First-principles data

* Sn6SSe5 in Amm2: HSE06 calculated band gap 0.5 eV
* ZnCdF4 in I41/a: PET-OMat-S (machine-learned potential) C44 13.21 GPa, ν_VRH 0.409, polycrystalline longitudinal elastic wave velocity vl 4.174 km/s, aggregate shear-wave velocity VS 1.638 km/s, elastic-constant Debye temperature TD 233.9 K
* Ca3CTe in Pm-3m, uniaxially strained by -2.25% along [001], zero transverse strain: PBE0 calculated band gap 0.0 eV
* SrCaO2 in P4/mmm: PBE volume 16 Å3/atom
* M'-YTaO4 in P2/c, +1.6% biaxial strain in the (001) plane: GLLB-SC calculated direct band gap 7.005 eV [measured: unstrained YTaO4 (C2/c): optical gap 5.0 eV (single crystal, absorption edge from Tauc plots of polarized transmittance)]
* AlGaIn2O6 in R3, same cell size and shape as Sc2GaAlO6: HSE06 calculated band gap 4.3 eV
* MoCrN2 in P-3m1, +1% equibiaxial strain in (10-10), other strain components zero: MACE-MPA-0 (machine-learned potential) strain energy 5.471 meV/atom, average of the two in-plane principal stresses (tension taken as positive) 9.207 GPa
* MnCo3Fe4 in Cmmm: PBEsol (remark: doubtful: it includes the strain energy of another functional's geometry) formation energy from the elements 0.0 eV/atom
* Ni11Li3As7 in Pm: PBE net magnetization 0.0 μ_B/atom
* SnVSe4, 2D sheet, uniaxial ΔL/L0 = +1% along the in-plane direction orthogonal to a shortest lattice vector: PET-OMat-S (machine-learned potential) strain energy 0.639 meV/atom, in-plane uniaxial stress (+ tensile, − compressive) 0.506 N/m
* NbTaP2 in Cm, -0.8% equibiaxial strain in (010): PBEsol volume 15 Å3/atom
* Al5Co2 in P63/mmc: PBE DOS within ~0.4 eV of EF 0.285 states/eV per atom
* AlCoRu in I4mm: LDA net magnetization 0.6 μ_B/atom
* HFeSe2 in Pnnm, +2.4% equibiaxial strain in (001), other strain components zero: PET-OMat-S (machine-learned potential) strain energy 11.32 meV/atom, average of the two in-plane principal stresses (tension taken as positive) 4.759 GPa
* Ga3YO6 in R3, -3% equibiaxial strain in (0001): MACE-MPA-0 (machine-learned potential) strain energy 23.71 meV/atom, average of the two in-plane principal stresses (tension taken as positive) -11.81 GPa
* NbScO4 in Cmmm: PBEsol effective mass of electrons 0.82 m0
* SnZrSr2O6 in Fm-3m: PBEsol volume 14 Å3/atom
* 3R-MoSSe in R3m, -2% biaxial strain in the (0001) plane: GW (G0W0@PBE) calculated band gap 1.1 eV [measured: MoSSe (P3m1): band gap 1.96 eV (film, 1 layer, 13 K, scanning tunnelling spectroscopy)]
* Al2Au2Th in P4/nmm, -0.75% equibiaxial strain in (110): r²SCAN DOS within ~0.2 eV of EF 0.364 states/eV per atom, strain energy 1.444 meV/atom, average of the two in-plane principal stresses (tension taken as positive) -1.487 GPa
* Cu2SSe in P3m1: rev-vdW-DF2 cell length a 3.875 angstrom, c lattice constant 16.99 angstrom, calculated density 5.369 g/cm^3, mean nearest-neighbour (NN) spacing 2.291 angstrom, min. Se–1NN distance 2.277 angstrom, longest Se bond length in the first coordination shell 2.413 angstrom
* cubic HfO2 in Fm-3m: SevenNet-l3i5 (machine-learned potential) volume 11 Å3/atom [measured: volume 11.15 Å³/atom (diffraction)]
* In3PSb2 in I-4m2: WC formation energy from the elements -0.1 eV/atom
* Ni3PtGe4 in Pm, +0.75% equibiaxial strain in (100): PBEsol (remark: doubtful) strain energy 0.884 meV/atom
* In3PAs2 in P3m1: PBE (remark: doubtful) C44 22.92 GPa, ν_VRH 0.296, empirically predicted hardness HV 3.713 GPa, polycrystalline longitudinal elastic wave velocity vl 4.077 km/s, aggregate shear-wave velocity VS 2.196 km/s, elastic-constant Debye temperature TD 238.9 K
* AlSr3As3 in Cmce, [100] axis strained uniaxially by -3%: HSE06@PBE calculated direct band gap 1.650 eV
* Fe4AsP in P4mm: SCAN DOS within ~0.4 eV of EF 0.674 states/eV per atom, maximum site-projected spin moment 2.565 Bohr magnetons
* Ni3IrGe2Si2 in Pm: PBEsol formation energy from the elements -0.5 eV/atom
* δ-TiN: GFN1-xTB (tight binding) (remark: without LO-TO splitting) highest phonon wavenumber at q = 0 (without LO–TO splitting) 289 cm^-1
* A-La2O3, [11-20] axis strained uniaxially by +2%: PBEsol volume 16 Å3/atom [measured: unstrained La2O3 (Ia-3): volume 18.62 Å³/atom (diffraction)]
* Hf8C5 in R-3m: PBEsol formation energy from the elements -0.8 eV/atom
* CoMnF4 in Cmmm: PBEsol longest F bond length in the first coordination shell 2.102 angstrom
* ZnSiO3 in R32: PBEsol (remark: without LO-TO splitting) highest phonon wavenumber at q = 0 (without LO–TO splitting) 795 cm^-1